DFT results

Formula; Symmetry; Case; observed; Functional; Average volume per atom [A^3/atom]
tellurium; Pm-3m; at 2 GPa; Te (P3221) at ambient pressure: volume = 33.77 Å³/atom (diffraction); DFT-LDA; 29.8
HfSnO4; Cmmm; -2.4% uniaxial strain along [001]; -; PET-MAD-S 1.6+D3(BJ) (machine-learned potential); 12.2
AuCuSn₈; C222; -; -; GGA-PBE; 26.0
TiMoAl6; Cmmm; -; -; SCAN; 15.1